Calculations on lithium scandium oxide (LiScO2) (P3m1) (constrained to the LiAlO2 lattice) with GGA-PBE yield a lowest zone-center optical phonon frequency (negative if imaginary) of 16.81 1/cm, an average high-frequency dielectric constant of 3.819, a directionally averaged long-wavelength refractive index of 1.954 and a birefringence (n_e − n_o) of -0.003.

With PET-MAD-S 1.6 (machine-learned potential), we obtain for monoclinic hafnium(IV) oxide (P2_1/c) (biaxially strained by -1.5% in the (010) plane) a volume of 11.4 Å3/atom. In the lab, unstrained HfO2 (P21/c) shows a volume of 11.53 Å³/atom (diffraction).

Calculations on hexagonal diamond elemental silicon (P6_3/mmc) with Tersoff (force field) yield a VRH shear modulus G of 51.96 GPa, an isotropic Young's modulus in the Voigt–Reuss–Hill (VRH) scheme of 132.4 GPa, a second-order elastic constant C11 of 172.3 GPa, a second-order elastic constant C12 of 69.26 GPa, a second-order elastic constant C13 of 51.78 GPa and a second-order elastic constant C33 of 189.8 GPa. In experiments on Si (Fd-3m), the shear modulus is 66.7 GPa (298 K, Voigt-Reuss-Hill average). In experiments on Si (phase not stated), the Young's modulus is 160 GPa (membrane material).

With PET-MAD-S 1.6 (machine-learned potential), we obtain for ordered Ge0.5Sn0.5O2 (P2_1/c) a volume of 10.6 Å3/atom.

Calculations on CuLiS (F-43m) with PBEsol+U yield a directionally averaged hole effective mass (harmonic mean) of 0.427 m₀, a VRH shear modulus G of 44.10 GPa, an isotropic Young's modulus in the Voigt–Reuss–Hill (VRH) scheme of 110.0 GPa, a second-order elastic constant C11 of 120.6 GPa and a second-order elastic constant C12 of 48.25 GPa.

Calculations on CMoN2Ta2 (Amm2) with GGA-PBEsol yield a mean density of states in a window of roughly ±0.2 eV centred on E_F of 0.184 states/eV per atom.

Calculations on a sheet of gallium monosulfide (GaS) (uniaxially strained in-plane by +1.5%, normal to a shortest lattice vector) with GGA-PBEsol (remark: doubtful) yield a mean NN distance of 2.329 Å and a shortest center-to-vertex distance in the Ga coordination polyhedron of 2.329 Å.

Calculations on KO12P3Sn4 (R3c) (biaxially strained by -2.4% in the (0001) plane) with GGA-PBE yield an average electron effective mass of 1.50 m₀.